Li3PtPd8 (space group R-3m); DFT-HSE06; volume 16.9 Å³/atom
ordered In0.25Sc0.75N (space group R3m), +1.2% equibiaxial strain in (0001); DFT-PBEsol; volume 14.7 Å³/atom
Cr2CN (space group Pmmn); DFT-PBEsol; volume 8.0 Å³/atom
Ti5VAg8 (space group Cmmm), +2.4% equibiaxial strain in (001); DFT-PBEsol (remark: not the ground state); volume 16.8 Å³/atom
ordered ZnSn0.5Si0.5As2 (space group Ama2); SevenNet-0 (machine-learned potential); volume 24.5 Å³/atom
coesite (SiO2) (space group C2/c), -1% biaxial strain in the (100) plane; DFT-r2SCAN; volume 11.3 Å³/atom; vs experiment: unstrained SiO2 (C2/c): volume = 11.39 Å³/atom (diffraction)
C16H48Ge4Al2P2 (space group P-1); rVV10; volume 9.9 Å³/atom
indium(I) bromide (InBr) (space group Pm-3m); DFT-HSE06; volume 31.8 Å³/atom; vs experiment: InBr (Cmcm): volume = 32.67 Å³/atom (diffraction)
In3B4N4P3 (space group R3m); r²SCAN+rVV10; volume 12.7 Å³/atom
CrIr3 (space group P63/mmc), +1.5% uniaxial strain parallel to [0001]; DFT-r2SCAN (remark: doubtful); volume 13.8 Å³/atom
ordered Ti0.5Hf0.5N (space group R-3m), under 8 GPa pressure; TM; volume 10.3 Å³/atom
CoNi3GeSi3 (space group R3), -1.5% equibiaxial strain in (0001); SevenNet-l3i5 (machine-learned potential); volume 11.6 Å³/atom
Pb4SnS3Se2 (space group I4/mmm), -1% uniaxial strain parallel to [110]; PET-MAD-S 1.6 (machine-learned potential); volume 27.3 Å³/atom
Sb2Se2Te (space group R-3m); r²SCAN+D3(BJ); volume 28.8 Å³/atom; vs experiment: Sb2Se2Te (R3m): volume = 28.79 Å³/atom (diffraction)
Sn4ZnTe5 (space group I4); PET-OMAD-S (machine-learned potential); volume 29.4 Å³/atom
C10H9BrN2O (space group P-1); HSE06+D3; volume 10.4 Å³/atom
Ti2TaMoC3 (space group P-1), +1% equibiaxial strain in (010); PET-MAD-S 1.6 (machine-learned potential); volume 11.9 Å³/atom
MnFe5In4 (space group P4/mmm); PET-OMat-S (machine-learned potential); volume 15.4 Å³/atom
fcc zirconium; DFT-PBEsol (remark: doubtful); volume 22.3 Å³/atom; vs experiment: Zr (Im-3m): volume = 23.72 Å³/atom (diffraction)
HfCo4Ga3 (space group I4/mmm); PET-OMat-S (machine-learned potential); volume 12.8 Å³/atom
Pd3PtTe6 (space group R3m); DFT-PBEsol; volume 23.1 Å³/atom
C8H26B2N4 (space group P-1); r²SCAN+rVV10; volume 7.3 Å³/atom
Mo2Cr2C3 (space group C2/m), +1.5% uniaxial strain parallel to [010]; DFT-PBEsol; volume 10.4 Å³/atom
rock salt indium monotelluride, -2% uniaxial strain parallel to [110]; DFT-r2SCAN; volume 30.0 Å³/atom; vs experiment: unstrained InTe (Fm-3m): volume = 29.22 Å³/atom (diffraction)
GaAl2BN4 (space group P2/m); DFT-PBEsol; volume 8.2 Å³/atom
Ru3PtAl4 (space group R-3m), -1.5% equibiaxial strain in (0001); PET-OMat-S (machine-learned potential); volume 13.4 Å³/atom
C2I4O2Pt2 (space group C2/c), under 6 GPa pressure; HSE06+D3; volume 22.4 Å³/atom
CBr2Se4 (space group Pna21), -0.75% uniaxial strain parallel to [010]; HSE06+D3; volume 28.8 Å³/atom; vs experiment: unstrained CBr2Se4 (Pna21): volume = 26.82 Å³/atom (diffraction)
YFeB (space group P4/nmm); r²SCAN+rVV10 (remark: doubtful: it relaxed to a cell whose proportions differ from the given one's by over 8%); volume 15.7 Å³/atom
iron platinum (FePt) (space group Pmma); DFT-r2SCAN; volume 13.9 Å³/atom; vs experiment: FePt (P4/mmm): volume = 13.70 Å³/atom (diffraction)
tin selenide (SnSe) (space group I4/m); DFT-PBEsol; volume 31.7 Å³/atom; vs experiment: SnSe (Fm-3m): volume = 27.27 Å³/atom (diffraction)
calcium astatide (CaAt2) (space group P-3m1); rev-vdW-DF2; volume 43.1 Å³/atom